trigonal SnPb₂S₂Se(112̄0) surface (P3m1) (8.5 Å slab) was studied in SevenNet-0 (machine-learned potential), where its surface energy per unit area equals 0.2 J/m².
HfPtSi (F-43m) was studied in PBE0, where its calculated maximum bandgap in the neighbourhood of the Fermi energy equals 2.341 eV and its calculated highest occupied to lowest unoccupied eigenvalue gap equals 2.341 eV.
monoclinic GeCSi₆ (Pm) was studied in GFN1-xTB (tight binding), where its V/N equals 19 A^3/atom.
Al substituting for Pt in PtPd2NiSi2 (P-4m2) (1 in 4) was studied in DFT-PBEsol, where its DOS within ~0.4 eV of E_F equals 0.486 states/eV per atom.
cubic PbSnBa₂O₆ (Fm3̄m) was studied in DFT-PBEsol, where its V/N equals 15 A^3/atom.
Within DFT-PBEsol, WN (P63mc) is found to have a V/N of 12 A^3/atom. Experiment gives WN (P-6m2) a volume of 10.23 Å³/atom (diffraction).
Within DFT-PBEsol, Pd2GeSi (Pmn21) is found to have a cell parameter a of 3.433 Å, a unit-cell edge length b of 5.731 Å, a lattice parameter c of 6.171 Å, a crystallographic density D_x of 8.576 g/cm3, a mean nearest-neighbour (NN) spacing of 2.466 Å and a shortest interatomic distance of 2.425 Å.
Within DFT-PBEsol, orthorhombic SnNiAg₂(100) surface (Pmn2₁) (4.6 Å slab) is found to have a DOS within ~0.2 eV of E_F of 0.581 states/eV per atom.
Within DFT-PBE, rhombohedral BiSb₃Sn₄O₁₄ (R3̄m) is found to have a V/N of 14 A^3/atom.
The (100) facet of monoclinic HZO (HfZrO₄) (P2₁) (10.1 Å slab) was studied in DFT-PBE, where its calculated minimum direct band gap equals 3.420 eV.
hexagonal Co₆WTa (P6̄m2) was studied in DFT-PBEsol, where its DOS within ~0.4 eV of E_F equals 0.919 states/eV per atom.
The (110) surface of zinc-blende SnC (F-43m) (3.6 Å film, hydrogen-capped) was studied in DFT-PBE, where its ionization potential equals 4.9 eV.
orthorhombic GaCrS₂Br₂ (Pmm2) was studied in rev-vdW-DF2, where its cell parameter a equals 3.551 Å, its unit-cell edge length b equals 4.819 Å and its lattice parameter c equals 7.965 Å.
Within GLLB-SC, a nanosheet of monoclinic MoWS₂Te₂ (Cm) (1 ML) is found to have an average electron effective mass of 0.47 m_0.
Within DFT (LDA), trigonal AlGa₂P₂As (P3m1) is found to have a static k value of 12.
rhombohedral bismuth was studied in DFT (LDA) (remark: doubtful), where its DOS within ~0.2 eV of E_F equals 0.056 states/eV per atom.